Calculated properties

Calculations on UN in Fm-3m with PET-OMATPES (a learned potential that was trained on r²SCAN), at its own relaxed structure and not DFT's yield a cell volume per atom of 14 A^3/atom. As measured, it has a volume of 14.56 Å³/atom (diffraction). Calculations on orthorhombic Nb2Bi2SrO9 with HSE06+D3 yield a calculated direct band gap of 3.64 eV. Experiment gives it a band gap of 3.43 eV (powder, UV-visible absorption edge). With BLYP, we obtain for GdFeO3 in Pnma a local spin moment on Gd of 6.79 μB and a local spin moment on Fe of 3.54 μB. With PBEsol, we obtain for α-VAg3O4 a heat of formation of -1.1 eV atom⁻¹.